DFT results

compound	symmetry	theory	remark	result	expt.
Fe2PaVO8	I-4m2	DFT-HSE06	-	highest Fe on-site moment magnitude within atom-centered spheres 3.80 μ_B; highest O on-site moment magnitude within atom-centered spheres 0.13 μ_B	-
Fe3Pa(BO3)4	P1	DFT-HSE06	-	highest Fe on-site moment magnitude within atom-centered spheres 4.08 μ_B	-
Rb4NiSbCl12	Cmmm	DFT-HSE06	-	highest Ni on-site moment magnitude within atom-centered spheres 1.08 μ_B	-
Ba3LaPt2O9	C2/c	DFT-HSE06	-	highest Pt on-site moment magnitude within atom-centered spheres 0.19 μ_B; highest O on-site moment magnitude within atom-centered spheres 0.10 μ_B	-
TaP2O7	P2_1	DFT-HSE06	-	highest Ta on-site moment magnitude within atom-centered spheres 0.41 μ_B	-
Bi2IrO6	P42/mnm	DFT-HSE06	-	highest Ir on-site moment magnitude within atom-centered spheres 0.78 μ_B; highest O on-site moment magnitude within atom-centered spheres 0.20 μ_B	-
BiAlRhO6	P-31c	DFT-HSE06	-	highest Rh on-site moment magnitude within atom-centered spheres 0.57 μ_B	-
tetragonal RbCrF3 perovskite	I4/mcm	DFT-HSE06	-	highest Cr on-site moment magnitude within atom-centered spheres 3.12 μ_B	-
Cs2UCl6	P-3m1	DFT-HSE06	-	highest U on-site moment magnitude within atom-centered spheres 1.87 μ_B	-
RuAs3O9	P-1	DFT-HSE06	-	highest Ru on-site moment magnitude within atom-centered spheres 0.65 μ_B	-
K3Tl3CrBr8	C2/m	DFT-HSE06	-	highest Cr on-site moment magnitude within atom-centered spheres 3.61 μ_B	-
NiRhO4	Cmmm	DFT-HSE06	-	highest Ni on-site moment magnitude within atom-centered spheres 0.86 μ_B; highest Rh on-site moment magnitude within atom-centered spheres 0.72 μ_B; highest O on-site moment magnitude within atom-centered spheres 0.26 μ_B	-
Tl2CaMnBr6	R-3	DFT-HSE06	-	highest Mn on-site moment magnitude within atom-centered spheres 4.55 μ_B	-
CaFe2Cl6	C2/m	DFT-HSE06	-	highest Fe on-site moment magnitude within atom-centered spheres 3.63 μ_B	-
K2Ni2(SO4)3	P2_13	DFT-HSE06	-	highest Ni on-site moment magnitude within atom-centered spheres 1.76 μ_B	ordered moment = 2.44 μB (cubic langbeinite, single crystal, for Ni, 0.7 K, pulsed-field magnetization up to 60 T)
KMgCrF6	P-31c	DFT-HSE06	-	highest Cr on-site moment magnitude within atom-centered spheres 2.44 μ_B	-
ordered K0.25Li0.75CuF3	C2/m	DFT-HSE06	-	highest Cu on-site moment magnitude within atom-centered spheres 0.82 μ_B	-
SrLa2Fe2O7	I4mm	DFT-HSE06	-	highest Fe on-site moment magnitude within atom-centered spheres 3.93 μ_B; highest O on-site moment magnitude within atom-centered spheres 0.10 μ_B	-
Y2Cu2O5	Pnma	DFT-HSE06	-	highest Cu on-site moment magnitude within atom-centered spheres 0.69 μ_B; highest O on-site moment magnitude within atom-centered spheres 0.16 μ_B	-
GdCrSeO6	P-31c	DFT-HSE06	-	highest Gd on-site moment magnitude within atom-centered spheres 6.88 μ_B; highest Cr on-site moment magnitude within atom-centered spheres 2.41 μ_B	-
CoCrO4	I4_1md	DFT-HSE06	-	highest Cr on-site moment magnitude within atom-centered spheres 1.76 μ_B; highest Co on-site moment magnitude within atom-centered spheres 0.56 μ_B; highest O on-site moment magnitude within atom-centered spheres 0.14 μ_B	-
Tl3Zn2CrF9	C2/m	DFT-HSE06	-	highest Cr on-site moment magnitude within atom-centered spheres 3.16 μ_B	-
K2NaPbF8	P2/m	DFT-HSE06	-	highest F on-site moment magnitude within atom-centered spheres 0.48 μ_B	-
CoSO4	P3_121	DFT-HSE06	-	highest Co on-site moment magnitude within atom-centered spheres 2.56 μ_B	CoSO4 (β, Pnma): ordered moment = 3.84 μB (for Co, 4.2 K, neutron diffraction)
LiBa2PtO6	Fm-3m	DFT-HSE06	-	highest Pt on-site moment magnitude within atom-centered spheres 0.90 μ_B; highest O on-site moment magnitude within atom-centered spheres 0.25 μ_B	-
Ag2SnV3S6	P-62m	DFT-HSE06	-	highest V on-site moment magnitude within atom-centered spheres 1.15 μ_B; highest Sn on-site moment magnitude within atom-centered spheres 0.12 μ_B	-
KNiSnS3	P21/m	DFT-HSE06	-	highest Ni on-site moment magnitude within atom-centered spheres 1.09 μ_B; highest S on-site moment magnitude within atom-centered spheres 0.13 μ_B	-
LiPd(IO3)4	P-1	DFT-HSE06	-	highest Pd on-site moment magnitude within atom-centered spheres 0.59 μ_B	-
CuNi2AsO6	R3	DFT-HSE06	-	highest Ni on-site moment magnitude within atom-centered spheres 1.70 μ_B; highest Cu on-site moment magnitude within atom-centered spheres 1.00 μ_B; highest O on-site moment magnitude within atom-centered spheres 0.20 μ_B	-
YNiIrSi2	I-4m2	DFT-HSE06	-	highest Ni on-site moment magnitude within atom-centered spheres 0.64 μ_B; highest Ir on-site moment magnitude within atom-centered spheres 0.14 μ_B	-
NiGaAtO6	P-31c	DFT-HSE06	-	highest Ni on-site moment magnitude within atom-centered spheres 1.75 μ_B	-
TmFe2O4	C2/m	DFT-HSE06	4f moments left out	highest Fe on-site moment magnitude within atom-centered spheres 3.88 μ_B; highest O on-site moment magnitude within atom-centered spheres 0.21 μ_B	-